DFT results

Experimentally, SrS (Fm-3m) has a density of 3.7 g/cm³ (NaCl type) and a cohesive energy of 910 kJ/mol, or 4.72 eV per atom (heats of formation). According to r2SCAN meta-GGA, rock-salt strontium sulphide (space group Fm$\bar{3}$m, No. 225) has a ρ of 3.60 g/cm3, an energy above the convex hull of competing phases of -381 meV atom⁻¹ and an energy of cohesion of 4.84 eV atom⁻¹. At the r²SCAN+rVV10 with independent particles and HSE06's gap, where absorption reaches 1 per μm level, Au1 K1 S2 (space group P4/mbm, No. 127) (remark: by direct transitions alone, 0.61 eV above the indirect gap) shows a threshold energy hν for an absorption coefficient of 1 per micron of 2.59 eV. According to r²SCAN+rVV10, Ca5Pt3Au2As5 (space group P-6m2) has a mean atomic volume of 21.5 Å³ per atom. Experimentally, WO3 (P21/c) has a formation enthalpy of -842.9 kJ/mol. According to r2SCAN meta-GGA, WO3 (space group R3c) has a formation energy of -2.30 eV atom⁻¹. According to r2SCAN meta-GGA, Cd2 Na1 Sb1 Te1 (space group P$\bar{3}$m1, No. 164) has a total magnetic moment per atom of 0.00 Bohr magnetons per atom. At the r2SCAN meta-GGA level, Os1 Si1 V2 (space group F$\bar{4}$3m, No. 216) shows a maximum phonon frequency ω$_{max}$ at the Gamma point (no NAC) of 339 cm-1, a minimum optical vibrational frequency of 211 cm-1 and a r.m.s. frequency √⟨ω²⟩ of the vibrational modes of 238 cm-1. At the r2SCAN meta-GGA level, F6 Ga1 Li2 Na1 (space group R3, No. 146) shows a low-frequency dielectric constant of 8.0. According to r²SCAN+rVV10, B1 F10 P1 Si1 (space group Cm, No. 8) has a total magnetic moment per atom of 0.00 Bohr magnetons per atom. At the anisotropic Eliashberg theory in r²SCAN level, Ge3 Ti5 (space group P6$_{3}$/mcm, No. 193) shows an anisotropic Eliashberg T$_{c}$ (r2SCAN) of 0.0 K. According to r2SCAN meta-GGA, MgRu2P2 (space group I4/mmm) has a total magnetic moment per atom of 0.00 Bohr magnetons per atom. Measurements on Na2 Nb4 O11 (C2/c) find a density of 4.82 g/cm³ (X-ray density). According to r2SCAN meta-GGA, Na2 Nb4 O11 (space group C2, No. 5) has a ρ of 4.53 g/cm3 and an energy of cohesion of 6.26 eV atom⁻¹. According to r2SCAN meta-GGA, N3 Nb1 S3 Ta2 (space group P$\bar{1}$, No. 2) has an electron DOS mass of 1.88 m_0, a smallest principal value of the conduction-band effective mass tensor of 0.27 m_0, a heaviest principal electron mass of 27.14 m_0, an interband spacing to the next-higher band at the electron band edge of 0.19 eV, a hole density-of-states effective mass of 0.49 m_0 and a lowest hole effective mass in any crystal direction of 0.14 m_0.